* Rb2KAsBr6 (Fm-3m): DFT-r2SCAN volume per atom 37.3 Å3/atom
* Li5Ni2Fe5O12 (P2/m): r2SCAN+U volume per atom 9.1 Å3/atom
* Fe3Ir8 (C2/m): r2SCAN+rVV10 volume per atom 13.6 Å3/atom
* ordered Hf0.25Ti0.75 (P6/mmm): DFT-r2SCAN volume per atom 18.7 Å3/atom
* Sr2CdTeO6 (P21/c): DFT-r2SCAN volume per atom 13.7 Å3/atom
* stannite-type Cu2ZnSiS4: DFT-r2SCAN volume per atom 17.9 Å3/atom [measured: Cu2ZnSiS4 (Pmn21): volume = 18.26 Å³/atom (296 K, diffraction)]
* HfSe (P-6m2): DFT-r2SCAN volume per atom 19.3 Å3/atom
* Sc3S2 (R-3m): DFT-r2SCAN volume per atom 19.6 Å3/atom
* ZrIr (Cmcm): DFT-r2SCAN volume per atom 18.3 Å3/atom [measured: ZrIr (Pm-3m): volume = 18.26 Å³/atom (diffraction)]
* InGeSe (R-3m): optB86b-vdW volume per atom 27.7 Å3/atom
* NdZnAsO (P4/nmm): r2SCAN+rVV10 volume per atom 18.2 Å3/atom
* RbAg2FeV2O8 (P-3): r2SCAN+U volume per atom 13.7 Å3/atom
* Dy2OsGa3 (P63/mmc): DFT-r2SCAN volume per atom 18.3 Å3/atom
* Zr2GaN (P63/mmc): DFT-r2SCAN volume per atom 16.1 Å3/atom
* double perovskite Ca2FeIrO6: r2SCAN+U volume per atom 11.4 Å3/atom
* C2N2S3 (Pnma): r2SCAN+rVV10 volume per atom 18.5 Å3/atom [measured: volume = 20.20 Å³/atom (diffraction)]
* SrLaZnRuO6 (Pc): DFT-r2SCAN volume per atom 12.4 Å3/atom
* Ge2Se3 (R-3m): optB86b-vdW volume per atom 22.2 Å3/atom
* Eu3Ga5 (Cmcm): DFT-r2SCAN volume per atom 23.3 Å3/atom [measured: Eu3Ga5 (Amm2): volume = 24.16 Å³/atom (diffraction)]
* MgCd2S3 (Cmc21): DFT-r2SCAN volume per atom 24.4 Å3/atom
* Y3Ni2Cu9 (Immm): DFT-r2SCAN volume per atom 15.2 Å3/atom
* K2NiF4-type Sr2MnO4: DFT-r2SCAN volume per atom 12.8 Å3/atom [measured: volume = 12.80 Å³/atom (diffraction)]
* BaSrCa2Si2O8 (P-3): DFT-r2SCAN volume per atom 14.9 Å3/atom
* RbNa2AuO2 (Pnnm): DFT-r2SCAN volume per atom 18.7 Å3/atom [measured: volume = 18.90 Å³/atom (diffraction)]
* BaSi2O5 (C2/c): DFT-r2SCAN volume per atom 15.3 Å3/atom [measured: volume = 15.19 Å³/atom (diffraction)]
* K2LiBO3 (C2): DFT-r2SCAN volume per atom 13.5 Å3/atom [measured: volume = 13.66 Å³/atom (diffraction)]
* Ag2Zn(CO3)2 (R-3): r2SCAN+rVV10 volume per atom 10.9 Å3/atom
* ordered SrZr0.5Ti0.5O3 (Fm-3m): DFT-r2SCAN volume per atom 13.0 Å3/atom
* Mn2Si (P63/mmc): DFT-r2SCAN volume per atom 12.6 Å3/atom
* Ag (Fm-3m): DFT-r2SCAN volume per atom 17.3 Å3/atom [measured: volume = 17.06 Å³/atom (diffraction)]
* FePt2Be (P4/mmm): DFT-r2SCAN volume per atom 12.6 Å3/atom
* Ga2GeTe (I-42d): DFT-r2SCAN volume per atom 26.5 Å3/atom